Calculated properties

SCAN run on InAl2BSb4 [P3m1] finished: density of states within about 0.2 eV of the Fermi level = 0.069 states/eV per atom
PBE0 run on K3ClI2 [P-3m1], -2.4% biaxial strain in the (11-20) plane finished: calculated band gap = 5.57 eV
GLLB-SC run on ordered Sn₀.₂₅Ge₀.₃₇₅Si₀.₃₇₅ [No. 8] finished: hole mass (harmonic mean over directions) = 0.107 m_e
r2SCAN run on Zn₅Ce [No. 191], +2.4% (112̄0) biaxial strain (remark: doubtful) finished: density of states within about 0.2 eV of the Fermi level = 0.454 states/eV per atom, spin polarisation near the Fermi level = 25.09 %
LDA+U run on CrRb₃F₆ [No. 139] finished: net moment = 0.30 μB/atom
SCAN run on SnRh₂V [No. 139], -0.5% (001) biaxial strain finished: volume = 14.9 Å³/atom; vs experiment: unstrained SnRh2V (I4/mmm): volume 15.04 Å³/atom (diffraction)
PBE run on TaScN₂F₂ [No. 115], cell parameters taken from YTaN₂F₂ finished: lowest optical phonon at the zone centre (negative if imaginary) = -47.10 cm⁻¹
PBE run on stannite SnZnAg₂Te₄, uniaxial strain ε = -4.5% along [001] finished: energy relative to the unstrained cell = 5.053 meV/atom, uniaxial stress, positive in tension = -1.000 GPa